DFT (PBEsol) gives pyrite-type HAlO2 a mean electron effective mass of 0.36 electron masses.
GW (G₀W₀@LDA) predicts that t-ZrO2 (uniaxially strained by +0.8% along [100]) has a calculated smallest direct gap of 5.825 eV. When ZrO2 (tetragonal, P42/nmc) is measured, the smallest direct gap is 5.87 eV (film, nanostructure, 5 nm layers in Al2O3 nanolaminate, Al2O3 absorption subtracted, optical transmission and reflection).
r2SCAN meta-GGA predicts that As2 Hg1 K4 [R-3m] (remark: doubtful) has a hole mass (harmonic mean over directions) of 2.072 m_e.
GFN1-xTB (tight binding) gives Co2 Ni1 Ru1 Si8 [P4/mmm] (remark: doubtful: it relaxed to a cell whose proportions differ from the given one's by over 8%) a shear modulus (Hill average) of 29.97 GPa, a Young's modulus (Hill average) of 83.59 GPa, an elastic constant C11 of 189.7 GPa, an elastic constant C12 of 112.9 GPa, an elastic constant C13 of 127.6 GPa and an elastic constant C33 of 126.8 GPa.
DFT-LDA predicts that rock-salt SnS [Fm-3m] has a volume of 23.0 Å³ per atom. In experiments on it, the volume is 24.39 Å³/atom (diffraction).
DFT (PBE) predicts that ordered NiGe0.25Si0.75 [Pm] has a formation energy of -0.45 eV per atom.
DFT (PBE) predicts that Hf1 O9 Sr3 Ti2 [P4/mmm] ((001)-plane biaxial strain: +2%) has a volume of 13.4 Å³ per atom.
DFT (PBEsol) gives infinite-layer CaCuO2 a density of states within about 0.2 eV of the Fermi level of 0.174 states/eV per atom and a mean Fermi velocity of 6.730 10⁵ m/s.
GFN1-xTB (tight binding) predicts that Chevrel-phase Mo6PbS8 ((0001)-plane biaxial strain: +1.2%) has a volume of 20.2 Å³ per atom. Experimentally, unstrained Mo6PbS8 (R-3) has a volume of 18.63 Å³/atom (diffraction).
rev-vdW-DF2 gives B1 N2 Sb1 [Pmmn] a density of states within about 0.2 eV of the Fermi level of 0.249 states/eV per atom.
DFT (PBEsol) predicts that Cd3Mg4O7 [Imm2] has a calculated band gap of 1.16 eV.
PBE+D3(BJ) predicts that Sc1 Se2 Ta1 Te2 [P3m1] (uniaxially strained by +1% along [11-20]) (remark: doubtful: the k-mesh, or the interpolation on it, may be too coarse) has a density of states within about 0.2 eV of the Fermi level of 0.645 states/eV per atom.
MACE-MPA-0 (machine-learned potential) predicts that Li1 Sb1 Te2 [Pnnm] has an energy relative to the P-3m1 order of 18.60 meV/atom.
CHGNet 0.3.0 (machine-learned potential) gives orthorhombic Mo2C (at 5 GPa) a lowest optical phonon at the zone centre (negative if imaginary) of 79.12 cm⁻¹.
DFT (PBEsol) gives hcp Au [P63/mmc] a density of states within about 0.2 eV of the Fermi level of 0.314 states/eV per atom and a mean Fermi velocity of 12.67 10⁵ m/s.
HSE06 hybrid DFT gives a two-dimensional structure of Mo1 O3 (biaxially strained in plane by +1.6%) an ionization potential of 9.69 eV.
DFT-LDA gives α-PbO [P4/nmm] (+2.25% biaxial strain in the (001) plane, other dimensions held) a mean electron effective mass of 0.30 electron masses.
PET-OMAD-S (machine-learned potential) gives ordered W0.5Mo0.5Si2 [C2/m] (under biaxial strain of +2% in the (001) plane, other dimensions fixed) an energy relative to the unstrained cell of 16.23 meV/atom and a mean in-plane stress, positive in tension of 9.441 GPa.
HSE06@PBE gives a sheet of PbZrBr6 (+3% biaxial strain in its plane) an electron affinity of 3.60 eV.
DFT-LDA predicts that Cd2 Hg1 S2 Se1 [P3m1] has a shear modulus (Hill average) of 16.50 GPa, a Young's modulus (Hill average) of 45.42 GPa, an elastic constant C11 of 89.42 GPa, an elastic constant C12 of 50.84 GPa, an elastic constant C13 of 44.09 GPa and an elastic constant C33 of 93.85 GPa.
DFT (PBEsol) predicts that ordered Sc0.625Al0.125In0.25N [P2] ((001)-plane biaxial strain: -1.5%) has a longest distance from In to its first shell of neighbours of 2.396 Å and a strain normal to the (001) plane of 0.716 %.
RPBE predicts that cubic Rb3Bi (uniaxially strained by +1.6% along [110]) has a volume of 51.4 Å³ per atom.
PBE+U predicts that Ga1 Gd3 Ru2 [Fd-3m] has a net magnetic moment of 3.66 μB per atom.
PET-MAD-S 1.6 (machine-learned potential) predicts that N5 V2 W3 [P-6m2] (uniaxially strained by +1.2% along [0001]) has an energy relative to the unstrained cell of 2.460 meV/atom and a uniaxial stress, positive in tension of 7.063 GPa.